- AsP3O4F4 (space group No. 1): HSE06+D3(BJ) (remark: doubtful: it relaxed to a cell whose proportions differ from the given one's by over 8%) volume 16.1 Å³/atom
- beta-Sn (space group No. 141), -0.5% [001] uniaxial strain: LDA (remark: without LO-TO splitting) highest zone-center phonon 129 cm-1 [measured: unstrained Sn (β-Sn, I41/amd): highest zone-centre phonon 132.5 cm⁻¹ (Γ5 mode, neutron scattering)]
- Ag2NiSnS4 (space group Fmm2): r2SCAN volume 22.3 Å³/atom
- RhZn (space group No. 221): SCAN density of states within about 0.2 eV of the Fermi level 0.592 states/eV per atom, mean Fermi velocity 5.982 10⁵ m/s
- InSnSb (space group P3m1): HSEsol+SOC bulk modulus 42 GPa
- PdCu2 (space group No. 12), at 8 GPa: r2SCAN lowest optical phonon at the zone centre (negative if imaginary) 115.5 cm⁻¹
- La2AgSn3 (space group No. 8): r2SCAN+SOC density of states within about 0.2 eV of the Fermi level 0.539 states/eV per atom
- Al3PSb2 (space group No. 119), at 6 GPa: PBEsol+D3 volume 24.0 Å³/atom
- InHBr (space group No. 71): GAM formation energy -0.53 eV/atom
- HfTi2NbN4 (space group P3m1): MACE-MPA-0 (machine-learned potential) lowest optical phonon at the zone centre (negative if imaginary) 116.5 cm⁻¹
- LaScGe2O7 (space group No. 5): r2SCAN50 calculated band gap 9.20 eV
- CuAlTe2 (space group No. 122): PET-OMAD-S (machine-learned potential) bulk modulus 56 GPa
- SiS2 (space group No. 58): HSE06 calculated band gap 1.62 eV
- Mg3ZnS4 (space group No. 121), at the lattice parameters of Mg3ZnSe4: DSH calculated smallest direct gap 4.343 eV
- WCu2Ni (space group No. 123): PBEsol lowest optical phonon at the zone centre (negative if imaginary) 77.34 cm⁻¹
- Sr6STeSe4 (space group No. 12): r2SCAN volume 31.4 Å³/atom
- LiF (space group No. 139): HSE06+BSE binding energy of the lowest direct exciton 2.358 eV, energy of the lowest bright exciton 7.108 eV, refractive index at 589 nm with excitons 1.367 [measured: LiF (Fm-3m): exciton binding 1.6 eV (an estimate from experimental data aided by calculation), refractive index 1.3943 (single crystal, at 589 nm)]
- CuMn2InS4 (space group No. 121): PBEsol+SOC electron effective mass 0.35 m_e
- K2H2S (space group No. 139): PBEsol hole mass (harmonic mean over directions) 2.136 m_e, shear modulus (Hill average) 9.26 GPa, Young's modulus (Hill average) 24.27 GPa, elastic constant C11 40.91 GPa, elastic constant C12 16.17 GPa
- Ga3BN2P2 (space group No. 156), at the lattice parameters of Al3BN2P2: MACE-MPA-0 (machine-learned potential) (remark: without LO-TO splitting) highest zone-center phonon 548 cm-1
- CaLaZnCu (space group No. 156): optPBE-vdW density of states within about 0.2 eV of the Fermi level 0.981 states/eV per atom
- Ag3ZnAl6 (space group No. 164): r2SCAN lattice constant a 2.928 Å, lattice constant c 21.85 Å, density 5.640 g/cm³, mean distance to the nearest neighbour 2.750 Å
- FeCoNi2 (space group No. 123): r2SCAN magnetic moment 1.50 μB/atom
- Ti3Pt (space group No. 223), +1.5% [001]/[110] shear strain: HSE06 lowest optical phonon at the zone centre (negative if imaginary) 117.2 cm⁻¹